Simulation summary

We ran PBEsol on C54 titanium disilicide (001) (d<sub>slab</sub> = 10.7 Å) and found that its WF is 3.56 eV. Experimentally, TiSi2 (Fddd) has a work function of 3.95 eV.

When the (010) surface of InGa2Al2As5 [Cm] (8.2 Å film) is calculated with PBE0@PBE, the E<sub>vac</sub> − E<sub>VBM</sub> is 5.88 eV.

When GaInN<sub>2</sub> (11-20) [P3m1] (d<sub>slab</sub> = 10.1 Å) is calculated with PBEsol, the average nearest-neighbour interatomic distance is 1.961 Å, the slab thickness between the outermost nuclei is 8.769 Å and the shortest nearest-neighbor distance is 1.851 Å.

When Al-site Zn (Zn<sub>Al</sub>) in Al<sub>4</sub>CuRh [I422] (1 out of 16) is calculated with PBE, the electronic DOS in a window of about ±0.4 eV centered on the Fermi energy is 0.420 states/eV per atom.

We ran MACE-MPA-0 (machine-learned potential) on the (0001) surface of ilmenite-type MgGeO3 [R-3] (4.6 Å film) and found that its surface energy per unit area is 1.06 J/m^2.

We ran PET-OMat-S (machine-learned potential) on the (010) surface of NbWMo [Fmm2] (6.8 Å film) and found that its surface energy per unit area is 2.77 J/m^2.

When CGeSiSn (11-20) [P3m1] (d<sub>slab</sub> = 7.5 Å) is calculated with PBE, the surface energy per unit area is 0.77 J/m^2.

When BrH<sub>3</sub>Li<sub>4</sub>O<sub>3</sub> [P2<sub>1</sub>/m] is calculated with PBE0, the calculated widest DOS gap near the Fermi level E<sub>F</sub> is 6.856 eV and the calculated highest occupied to lowest unoccupied eigenvalue gap is 6.856 eV.

We ran SevenNet-l3i5 (machine-learned potential) on a neutral missing Cd atom (V<sub>Cd</sub>) in CaCd<sub>2</sub>Sb<sub>2</sub> [P-3m1] (relative to the pure elements, supercell of 30 atoms) and found that its formation enthalpy is 0.73 eV.

We ran r2SCAN on ferroelectric orthorhombic zirconium oxide (100) (d<sub>slab</sub> = 7.9 Å) and found that its electron affinity χ is 3.58 eV. Experiment gives ZrO2 (phase not stated) an electron affinity of 2.07 eV.

When Ca3LaIn4 [I-4m2] is calculated with PET-OMat-S (machine-learned potential), the shear modulus (VRH average) is 21.28 GPa, the E<sub>Hill</sub> is 53.53 GPa, the highest Γ-point phonon frequency of the simulation cell is 185.3 cm⁻¹, the mixing energy relative to CaIn and LaIn in the I4/mmm structure is 0.752 meV/atom, the Poisson's ratio ν<sub>H</sub> in the Hill approximation is 0.258 and the longitudinal acoustic velocity (polycrystalline average) is 3.594 km s⁻¹.

We ran HSE06 on Mg<sub>5</sub>S<sub>3</sub>Se<sub>2</sub> (010) [Cm] (d<sub>slab</sub> = 8.2 Å) and found that its calculated minimum direct band gap is 4.025 eV.

When CHfK<sub>4</sub>S<sub>6</sub> (010) [Imm2] (d<sub>slab</sub> = 17.0 Å) is calculated with rSCAN, the electron affinity χ is 2.90 eV.

When AgTaW<sub>3</sub> [Cm] is calculated with EAM (force field), the bulk modulus is 225 GPa.

We ran MACE-MPA-0 (machine-learned potential) on As-site P (P<sub>As</sub>) in Al<sub>2</sub>AsInSr [P3m1] (1 out of 6) and found that its substitutional energy is 0.00 eV.

When the (110) surface of NbTaC2 [P4/mmm] (6.7 Å film) is calculated with PBE, the surface energy per unit area is 1.58 J/m^2.

We ran PBEsol on a neutral missing Ti atom (V<sub>Ti</sub>) (7-fold site) in Ag<sub>2</sub>GeSiTi<sub>2</sub> [Pmn2<sub>1</sub>] (relative to the pure elements, supercell of 24 atoms) and found that its formation enthalpy is 1.92 eV.

We ran vdW-DF-cx on AgAl<sub>2</sub>CuO<sub>4</sub> [P-6m2] and found that its cell volume per atom is 10.7 Å3/atom.

When Al2InF9 [P-3m1] is calculated with WC, the cell volume per atom is 13.9 Å3/atom.

We ran PBEsol on the (110) surface of beta-LiAl [Fd-3m] (6.7 Å film) and found that its average nearest-neighbour interatomic distance is 2.708 Å, its slab thickness between the outermost nuclei is 4.849 Å and its shortest nearest-neighbor distance is 2.665 Å.

When the (010) surface of Pb2Si [Imm2] (6.9 Å film) is calculated with PBE (remark: doubtful: the cells may differ in a second way, such as a distortion that only some of them made, so their differences needn't come from the stated change), the surface energy per unit area is 0.12 J/m^2.

When L12 Co<sub>3</sub>Nb (111) (d<sub>slab</sub> = 8.3 Å) is calculated with PBEsol, the surface energy per unit area is 2.99 J/m^2.

When AuGe<sub>4</sub>Rb<sub>3</sub> [Pmmn] is calculated with LDA, the cell volume per atom is 30.6 Å3/atom. Experimentally, it has a volume of 32.68 Å³/atom (diffraction).

We ran r2SCAN on Si-site As (As<sub>Si</sub>) in PtSiTi [Pnma] (doped with 25% arsenic) and found that its lattice parameter along the a axis is 6.386 Å, its b-axis length is 3.819 Å, its unit-cell parameter c is 7.401 Å, its ⟨d<sub>NN</sub>⟩ (dopant site, 9-fold coordination) is 2.639 Å and its lattice volume change on a per-atom basis is 1.800 %.

When a neutral missing Ge atom (V<sub>Ge</sub>) in hafnium germanate [Cmmm] (supercell size: 24 atoms) is calculated with vdW-DF-cx, the total spin magnetic moment of the cell is 4 μ_B and the highest spin magnetic moment among all atomic sites is 0.954 μ_B.

We ran r2SCAN on C<sub>3</sub>Hf<sub>4</sub>N<sub>3</sub>Ti<sub>2</sub> [C2/m] (remark: doubtful: it includes the strain energy of another functional's geometry) and found that its enthalpy of formation is -1.58 eV atom⁻¹.

When AsIn<sub>3</sub>PSb (010) [Cm] (d<sub>slab</sub> = 6.5 Å) is calculated with LDA, the calculated electronic band gap is 0.42 eV.

When α-LiH2N [I-4] is calculated with r2SCAN, the lattice parameter along the a axis is 4.912 Å and the unit-cell parameter c is 10.22 Å. As measured, it has a = 5.034, c = 10.256 Å (tetragonal).

We ran PET-OMat-S (machine-learned potential) on Si-site Mg (Mg<sub>Si</sub>) (site 9 of 11) in GeSi<sub>11</sub> [P3m1] (1 out of 44) and found that its substitutional energy is 2.06 eV.

We ran r²SCAN+D3(BJ) on a two-dimensional (2D) nanosheet of paraguanajuatite (bismuth triselenide) (2-layer stack) and found that its conduction-band effective mass is 0.12 m0.

When a two-dimensional (2D) nanosheet of MoS<sub>3</sub>SeW [Cm] (2-layer stack) is calculated with r²SCAN+D3(BJ) (remark: doubtful), the E<sub>vac</sub> − E<sub>VBM</sub> is 5.81 eV.

We ran PET-OMat-S (machine-learned potential) on CdMgS<sub>4</sub>Zn<sub>2</sub> (010) [Cm] (d<sub>slab</sub> = 5.9 Å) and found that its surface energy per unit area is 0.40 J/m^2.